1. Ga2AlPAs2 (space group I-4m2), -2.4% biaxial strain in the (100) plane: HSE06@PBE computed Eg 1.6 eV
2. SrZn2N2 (strontium zinc nitride) (space group P-3m1): HSE06+D3(BJ) computed Eg 1.5 eV [observed: band gap 1.6 eV (powder)]
3. Hf2TiVO8 (space group Cm), -2.25% uniaxial strain along [001]: PBE+U computed Eg 2.2 eV
4. CdMnTi2O6 (cadmium manganese titanium oxide) (space group R-3), R-3 ordered phase, 100% dissimilar pairs: RPBE computed Eg 1.7 eV
5. HfSSe (space group P3m1), uniaxial strain ε = +1.5% along [0001]: GW (G₀W₀@PBE) computed Eg 1.3 eV
6. Li2SnPbI6 (lithium tin lead iodide) (space group P4/mmm): GGA-PBEsol computed Eg 0.5 eV
7. BN (space group Fmm2): mBJ computed Eg 5.1 eV [observed: BN (phase not stated): band gap 6.4 eV (300 K, indirect)]
8. LuTaO4 (space group I-4m2): PBE0 computed Eg 4.8 eV
9. GaBAsP (space group R3m), uniaxial strain ε = +1.5% along [1-100]: GW (G₀W₀@PBE) computed Eg 1.3 eV
10. PbSnO3 (lead tin oxide) (space group P4mm): PBEsol0 computed Eg 3.4 eV [observed: PbSnO3 (Fd-3m): band gap 2.8 eV (powder, UV-vis diffuse reflectance)]
11. Ni2BaAs2O8 (space group R-3): TPSS computed Eg 2.1 eV
12. BaZrAu4Al4 (space group P4mm), at 4 GPa: optB88-vdW computed Eg 0.0 eV
13. Ga5AlP6 (space group Pm), +1.5% biaxial strain in the (001) plane: HSE06@PBE computed Eg 2.1 eV
14. Ta-Nb-W-Al compound TaNb2W4Al (space group P4/mmm): GGA-PBE computed Eg 0.0 eV
15. Cu2InGaS4 (copper indium gallium sulfide) (space group I-4), (001) biaxial strain, ε = -1.5%: PBEsol0 computed Eg 2.1 eV
16. Mn-Fe-Ni-Al compound MnFeNiAl (space group F-43m): HSE06 computed Eg 0.0 eV